When PdSe2 (space group C2/c) is calculated with LDA (VWN) (remark: doubtful: it includes the strain energy of another functional's geometry), the energy relative to the octahedral (1T) structure is 31.67 meV/atom. We ran PET-OMat-S (machine-learned potential) on orthorhombic Pt<sub>3</sub>CuAl<sub>4</sub> (space group Pmmm) and found that its volume is 14 Å³/atom. Experiment gives unstrained ZnCN2 (I-42d) a volume of 13.16 Å³/atom (293 K, diffraction). When ZnCN2 (space group R-3m) (-2% uniaxial strain along [1-100]) is calculated with r2SCAN+rVV10, the volume is 10 Å³/atom. We ran MS-PBEl on tetragonal Fe<sub>2</sub>Co<sub>2</sub>Al<sub>3</sub>Si (space group P4/mmm) and found that its magnetic moment is 0.2 μB/atom. We ran DFT-PBEsol on IrSn (space group R-3m) and found that its density of states within about 0.2 eV of the Fermi level is 0.638 states/eV per atom, its mean Fermi velocity is 5.188 10⁵ m/s, its shear modulus (Hill average) is 52.01 GPa, its Young's modulus (Hill average) is 142.3 GPa, its energy relative to the P63/mmc structure is 295.6 meV/atom and its Poisson's ratio (Hill average) is 0.368. We ran DFT-HSE06 on LaPdPtGe2 (space group I-4m2) and found that its theoretical band gap is 0.0 eV. When rhombohedral SnBeS<sub>2</sub> (space group R-3m) (at 1.5 GPa) is calculated with PET-MAD-S 1.6 (machine-learned potential), the volume is 17 Å³/atom. When Nb4Mn4Ni4Zn3Ga (space group P-43m) is calculated with DFT-r2SCAN, the bulk modulus is 202 GPa. We ran MACE-MPA-0 (machine-learned potential) on monoclinic Nb<sub>3</sub>SnGe<sub>5</sub> (space group C2) and found that its volume is 17 Å³/atom. When RbRaF6 (space group P-3) is calculated with DFT-r2SCAN, the energy relative to the Pm-3 order is -93.39 meV/atom. When rhombohedral VTi<sub>5</sub>ZrN<sub>7</sub> (space group R3m) is calculated with DFT-HSE06, the theoretical band gap is 0.0 eV. When monoclinic HfPtS<sub>4</sub> (space group P2/m) is calculated with rev-vdW-DF2, the electron effective mass is 0.42 m_e. In the lab, SiO2 (rutile (stishovite), P42/mnm) shows a highest zone-centre phonon of 967 cm⁻¹ (Raman scattering). We ran DFT-PBEsol on monoclinic SiO<sub>2</sub> (space group P2<sub>1</sub>/c) (remark: without LO-TO splitting) and found that its highest zone-center phonon is 1235 cm-1. We ran OFR2 on tetragonal Fe<sub>2</sub>Pd<sub>3</sub>Au (space group P4/mmm) (spins alternating (100) planes) and found that its density of states within about 0.4 eV of the Fermi level is 0.801 states/eV per atom and its largest spin moment on one atom is 3.089 μB. When tetragonal Pb<sub>2</sub>ZrHfO<sub>6</sub> (space group P4mm) is calculated with DFT-PBEsol (remark: without LO-TO splitting), the highest zone-center phonon is 744 cm-1. When Zn2OCl2 (space group Fddd) (+1% uniaxial strain along [001]) is calculated with DFT-HSE06, the theoretical smallest direct gap is 3.946 eV, the hole mass (harmonic mean over directions) is 1.316 m_e, the energy relative to the unstrained cell is 0.385 meV/atom and the uniaxial stress, positive in tension is 0.829 GPa. When hexagonal Sr<sub>2</sub>Ag<sub>2</sub>PSb (space group P-6m2) (at 1 GPa) is calculated with N12, the density of states within about 0.2 eV of the Fermi level is 0.052 states/eV per atom. We ran PET-OMAD-S (machine-learned potential) on tetragonal Hf<sub>2</sub>PdAs<sub>4</sub> (space group P-4m2) (+1.5% shear strain between [110] and [001]) and found that its energy relative to the unstrained cell is 0.778 meV/atom and its shear stress is 0.914 GPa. When Mo2Al3 (space group I4/mmm) (-1.2% biaxial strain in the (001) plane) is calculated with DFT-r2SCAN, the lattice constant a is 3.287 Å, the lattice constant c is 13.94 Å, the density is 6.019 g/cm³, the mean distance to the nearest neighbour is 2.650 Å, the shortest distance from Al to its first shell of neighbours is 2.656 Å and the longest distance from Al to its first shell of neighbours is 2.957 Å. When In5Te6 (space group C2/m) (-4.5% biaxial strain in the (010) plane) is calculated with DFT-HSE06, the density of states within about 0.4 eV of the Fermi level is 0.249 states/eV per atom, the energy relative to the unstrained cell is 27.19 meV/atom and the mean in-plane stress, positive in tension is -3.414 GPa. When HfMnCoPt (space group Pmmm) (+0.5% biaxial strain in the (001) plane) is calculated with r2SCAN-L, the density of states within about 0.2 eV of the Fermi level is 0.480 states/eV per atom, the mean Fermi velocity is 3.914 10⁵ m/s, the spin polarisation near the Fermi level is -80.85 % and the largest spin moment on one atom is 3.282 μB. When IrPt5Cu4 (space group P4/mmm) is calculated with DFT-PBEsol, the elastic constant C33 is 272.6 GPa, the elastic constant C44 is 106.5 GPa, the Poisson's ratio (Hill average) is 0.348, the longitudinal speed of sound in a polycrystal is 4.493 km/s, the transverse speed of sound in a polycrystal is 2.169 km/s and the elastic Debye temperature is 304.6 K. We ran BEEF-vdW on tetragonal Hf<sub>5</sub>Au<sub>3</sub> (space group P4/mmm) and found that its density of states within about 0.2 eV of the Fermi level is 0.688 states/eV per atom. We ran DFT-r2SCAN on trigonal MgPb<sub>3</sub>Sn<sub>2</sub>S<sub>6</sub> (space group P3m1) (on the lattice of MgPb3Sn2Se6) and found that its mean distance from the S site to its 6 nearest neighbours is 3.027 Å.